Calculated properties

PBEsol+DMFT predicts that Ti3CrTe6 (R-3) has a largest lasting moment of a d shell in the paramagnet of 4.081 μB and a largest instantaneous moment of a d shell of 4.204 μB.
DFT (PBEsol) gives VFeRhPt (No. 47) (remark: doubtful) a formation energy of -0.40 eV/atom.
r2SCAN meta-GGA predicts that BaAl2Mn2O8 (P-3) has a volume of 15.7 Å³/atom.
PET-OMat-S (machine-learned potential) gives BaMgZn<sub>2</sub> (No. 160) a lowest optical phonon at the zone centre (negative if imaginary) of 49.55 cm⁻¹.
rev-vdW-DF2 predicts that SnGeSe<sub>2</sub> (No. 31) (-0.5% uniaxial strain along [100]) has a theoretical band gap of 0.39 eV.
SCAN gives IrF4 (Fdd2) (remark: doubtful: the smearing may have much effect on the result) a magnetic moment of 0.20 μB/atom.
r2SCAN meta-GGA gives Pb<sub>4</sub>STe<sub>3</sub> (No. 123) (+1% uniaxial strain along [001]) a theoretical smallest direct gap of 0.460 eV.
DFT-LDA gives RbKC<sub>2</sub>O<sub>2</sub> (No. 63) (+3% uniaxial strain along [010]) (remark: doubtful) a hole mass (harmonic mean over directions) of 2.696 m_e.
r2SCAN meta-GGA predicts that CaO<sub>6</sub>Br<sub>2</sub> (No. 15) has a theoretical smallest direct gap of 4.458 eV.
r2SCAN meta-GGA gives NiTiO<sub>3</sub> (No. 155) (-4.5% biaxial strain in the (0001) plane) (remark: not the ground state) a largest spin moment on one atom of 1.600 μB, an energy relative to the unstrained cell of 46.62 meV/atom and a mean in-plane stress, positive in tension of -16.73 GPa. In the lab, unstrained NiTiO3 (R-3) shows an ordered moment of 2.3 μB (for Ni, neutron diffraction).
DFT (PBEsol) gives Zr<sub>2</sub>Ru<sub>6</sub>C (No. 225) (on the lattice of Ti2Ru6C) a density of states within about 0.2 eV of the Fermi level of 0.800 states/eV per atom.
PBEsol0 gives CO<sub>2</sub> (No. 136) a theoretical band gap of 9.05 eV.
DFT (PBEsol) predicts that Rb2ZnGeSe4 (P4/nbm) has a volume of 27.5 Å³/atom.
HSE06 hybrid DFT predicts that Au<sub>2</sub>HgGeS<sub>4</sub> (No. 121) has a volume of 22.8 Å³/atom.
r2SCAN+D3(BJ) predicts that Ti<sub>2</sub>Se<sub>3</sub>Te (No. 187) (+2.4% uniaxial strain along [0001]) has a lattice constant a of 3.532 Å, a lattice constant c of 26.39 Å, a density of 5.361 g/cm³, a mean distance to the nearest neighbour of 2.624 Å, a shortest distance from Te to its first shell of neighbours of 2.746 Å and a longest distance from Te to its first shell of neighbours of 2.746 Å.
PET-MAD-S 1.6+D3(BJ) (machine-learned potential) gives CsBrF<sub>6</sub> (No. 166) (+3% uniaxial strain along [0001]) a volume of 18.2 Å³/atom. Measurements on unstrained CsBrF6 (R-3) find a volume of 17.48 Å³/atom (diffraction).
PET-OMAD-S (machine-learned potential) gives In<sub>3</sub>P<sub>2</sub>As (No. 115) (P-4m2 order with 44% unlike pairs) a shear modulus (Hill average) of 29.26 GPa, a Young's modulus (Hill average) of 75.76 GPa, an elastic constant C11 of 107.4 GPa, an elastic constant C12 of 28.56 GPa, an elastic constant C13 of 48.79 GPa and an elastic constant C33 of 85.80 GPa.
DFT (PBEsol) gives Nb<sub>3</sub>CoNi<sub>2</sub>Si<sub>3</sub> (No. 156) a volume of 14.8 Å³/atom.
HSE06 hybrid DFT predicts that LaLuO3 (P3m1) has a theoretical band gap of 5.71 eV. Measurements on LaLuO3 (perovskite, Pnma) find an optical gap of 5.6 eV.
r2SCAN meta-GGA gives monoclinic WO3 (P21/c) (+1.5% shear strain between [010] and [001]) a hole mass (harmonic mean over directions) of 2.021 m_e and an energy relative to the unstrained cell of 2.529 meV/atom.
PET-MAD-S 1.6 (machine-learned potential) predicts that MgCd3S3Se (Pmmm) (+0.75% biaxial strain in the (100) plane) has a volume of 20.5 Å³/atom.
AM05 gives rock-salt BaO a volume of 21.2 Å³/atom.
DFT (PBEsol) predicts that AuBi (No. 123) has a volume of 23.0 Å³/atom.
DFT (PBEsol) predicts that Au<sub>5</sub>Sn (No. 10) has a density of states within about 0.2 eV of the Fermi level of 0.319 states/eV per atom, a shear modulus (Hill average) of 18.49 GPa, a Young's modulus (Hill average) of 53.17 GPa, a Poisson's ratio (Hill average) of 0.438, a longitudinal speed of sound in a polycrystal of 3.134 km/s and a transverse speed of sound in a polycrystal of 1.041 km/s. In experiments on Au5Sn (R3), the Young's modulus is 62 GPa (resonance). In experiments on Au5Sn (R32), the Poisson's ratio is 0.4.